Q: What does r2SCAN give for K3B2Nb3O12 (P31m, No. 157) (+2.4% biaxial strain in the (0001) plane, other dimensions held)?
A: The theoretical Eg^dir is 2.497 eV.

Q: What does HSE06@PBE give for AsI3 (R-3, No. 148) (+1.6% uniaxial strain along [1-100])?
A: The theoretical Eg^dir is 2.887 eV.

Task: estimate the HSEsol result for Pb2SnTiO6 (P4mm, No. 99) (-4.5% biaxial strain in the (001) plane).
Answer: theoretical band-gap energy 2.88 eV

Q: What does PBEsol give for an isolated sheet of MoW3S2Se6 (-1% biaxial strain in its plane) (remark: doubtful)?
A: The electron affinity χ is 3.84 eV.

Task: estimate the PBE+D3(BJ) result for LaYTe6 (Amm2, No. 38) (+1% biaxial strain in the (001) plane).
Answer: distance from Te to its farthest first-shell neighbor 3.376 angstrom and strain along the (001) plane normal -0.618 %

Task: estimate the LDA result for FePt2Mn (Pmmm, No. 47) (remark: not the ground state).
Answer: magnetization M 1.79 Bohr magnetons per atom

Q: What does PBEsol give for Cu2TlTe2 (I4/mmm)?
A: The ρλ product along [001] is 67.39 10⁻¹⁶ Ω m².

Q: What does HSE06 give for 2H-SnS2 (+1% uniaxial strain along [1-100])?
A: The theoretical band-gap energy is 1.86 eV.
As measured, unstrained SnS2 (CdI2 type, P-3m1) has a band gap of 2.22 eV (single crystal, 300 K, indirect, allowed transitions, optical absorption).

Task: estimate the HSE06@PBE result for fergusonite LaNbO4 (C2/c, No. 15).
Answer: theoretical Eg^dir 5.785 eV
As measured, it has an optical gap of 4.35 eV (from a fit that allows for excitons, at an unstated temperature, by diffuse reflectance, on a powder).

Task: estimate the PBE result for Ti2Si3C5 (P3m1, No. 156) (-1% uniaxial strain along [0001]) (remark: doubtful: it includes the strain energy of another functional's geometry).
Answer: strain energy 2.807 meV/atom

Q: What does PBE give for an isolated sheet of CuCl2 (+1% biaxial strain in its plane)?
A: The electron affinity χ is 6.39 eV.

Task: estimate the EAM (force field) result for TiAgAl2 (Fm-3m, No. 225).
Answer: minimum optical phonon frequency ω_min at the Γ point (imaginary modes negative) 129.8 1/cm

Task: estimate the PBEsol result for MnHg3 (P4/mmm, No. 123).
Answer: calculated density 13.90 g/cm³, mean nearest-neighbour distance 2.990 angstrom, lattice parameter along the a axis 4.402 angstrom, c-axis length 4.049 angstrom and mean Hg-site bond distance (CN = 12) 3.031 angstrom

Task: estimate the PBEsol result for AuCu3 (R-3m, No. 166).
Answer: density of states within about 0.2 eV of the Fermi energy 0.305 states/eV per atom and mean Fermi speed 10.52 10⁵ m/s

Q: What does PBEsol give for K4CuCrS4 (I222)?
A: The formation energy is -0.90 eV per atom.

Task: estimate the PBE result for Hf3Ti4N7 (R-3m, No. 166) (at 16 GPa).
Answer: density of states within about 0.4 eV of the Fermi energy 0.356 states/eV per atom